DFT results

Within GGA-PBE, the tungsten titanium oxide WTiO₄ (P-42₁m, tetragonal) is found to have a unit-cell parameter a of 4.798 Å, a lattice parameter c of 5.787 Å, a density ρ of 7.373 g/cm^3, a mean NN distance of 1.975 Å and an average distance from Ti to its 6 nearest neighbors of 2.036 Å. Ge2SbGaTe5 (P3m1) was studied in rev-vdW-DF2, where its unit-cell parameter a equals 4.200 Å and its lattice parameter c equals 16.67 Å. The point defect N_O (next to 2 Ru) in strontium titanium ruthenium oxide Sr₂TiRuO₆ (P4/mmm, tetragonal) (substituted fraction x = 1/24) was studied in r²SCAN, where its unit-cell parameter a equals 5.585 Å, its lattice parameter c equals 3.854 Å, its ⟨d⟩ from the doped site to its 2 NNs equals 1.781 Å and its volume change per atom equals 0.118 %. Within r²SCAN, the point defect Zr_Y (site 2 of 2) in yttrium scandium indium nitride Y₂Sc₅InN₈ (Cmmm, orthorhombic) (16.7% Zr-doped) is found to have a unit-cell parameter a of 6.553 Å, a b of 9.213 Å, a lattice parameter c of 6.545 Å, a ⟨d⟩ from the doped site to its 6 NNs of 2.235 Å and a volume change per atom of -1.052 %. The point defect Zn_Al (site 2 of 2) in indium aluminum nitride InAl₂N₃ (Cmc2₁, orthorhombic) (substituted fraction x = 1/8) was studied in DFT-LDA, where its unit-cell parameter a equals 3.202 Å, its b equals 16.87 Å, its lattice parameter c equals 5.251 Å, its ⟨d⟩ from the doped site to its 4 NNs equals 2.006 Å and its volume change per atom equals 1.027 %. The point defect S_Cl (site 3 of 3) in cesium rubidium chloride Cs₅RbCl₆ (P-3m1, trigonal) (substituted fraction x = 1/18) was studied in GGA-PBEsol, where its unit-cell parameter a equals 4.829 Å, its lattice parameter c equals 23.82 Å, its ⟨d⟩ from the doped site to its 6 NNs equals 3.484 Å and its volume change per atom equals 0.272 %. The point defect Si_P (4-fold site) in InBP₂ (R3m, rhombohedral) (substituted fraction x = 1/14) was studied in GGA-PBE, where its unit-cell parameter a equals 3.646 Å, its lattice parameter c equals 19.17 Å, its mean distance between the dopant and the closest atom equals 1.994 Å and its volume change per atom equals -0.699 %. In experiments on YAsO4 (I41/a), a = 4.982, c = 11.207 Å (single crystal, single-crystal X-ray diffraction). Within r²SCAN, scheelite-type YAsO₄ (I4₁/a, tetragonal) is found to have a unit-cell parameter a of 5.004 Å and a lattice parameter c of 11.21 Å. The point defect Br_S (site 1 of 3) in lead tin sulfide Pb₄SnS₅ (R-3m, rhombohedral) (20% Br-doped) was studied in GGA-PBE, where its unit-cell parameter a equals 4.142 Å, its lattice parameter c equals 56.94 Å, its ⟨d⟩ from the doped site to its 6 NNs equals 3.312 Å and its volume change per atom equals 5.688 %. In experiments on Y2O3 (Ia-3), a = 10.604 Å (bixbyite). Within GGA-PBE, cubic Y₂O₃ is found to have a unit-cell parameter a of 10.66 Å. the niobium molybdenum arsenide NbMoAs₄ (P1, triclinic) was studied in r²SCAN, where its unit-cell parameter a equals 3.375 Å, its b equals 4.908 Å, its lattice parameter c equals 7.045 Å, its density ρ equals 7.679 g/cm^3, its mean NN distance equals 2.588 Å and its average distance from Nb to its 11 nearest neighbors equals 2.846 Å. Within GGA-PBE, the point defect F_O (site 2 of 6) in lanthanum yttrium oxide La₃YO₆ (P3m1, trigonal) (16.7% F-doped) is found to have a unit-cell parameter a of 3.841 Å, a lattice parameter c of 12.56 Å, a ⟨d⟩ from the doped site to its 4 NNs of 2.460 Å and a volume change per atom of 0.574 %. Mo₂Ta₂S₇Se (P3m1, trigonal) was studied in PBE+D3(BJ), where its unit-cell parameter a equals 3.241 Å and its lattice parameter c equals 24.20 Å. Measurements on NaPN2 (I-42d) find a = 4.972, c = 6.976 Å (quoted from Landskron et al.). chalcopyrite NaPN₂ was studied in GGA-PBEsol, where its unit-cell parameter a equals 4.967 Å, its lattice parameter c equals 7.012 Å, its density ρ equals 3.148 g/cm^3, its mean NN distance equals 1.833 Å and its minimum interatomic distance equals 1.646 Å. A (100) slab of GeTe (ca. 12 Å thick) was studied in GGA-PBEsol, where its unit-cell parameter a equals 4.177 Å, its b equals 4.178 Å, its mean NN distance equals 2.748 Å and its z_max − z_min of the atomic positions equals 8.976 Å. In the lab, Mn4Al11 (P-1) shows a = 5.088, b = 8.844, c = 5.056 Å (single crystal, 295 K, single-crystal XRD, on the paper's own axes). Within GGA-PBE, triclinic Mn₄Al₁₁ is found to have a unit-cell parameter a of 5.027 Å, a b of 5.045 Å and a lattice parameter c of 8.765 Å.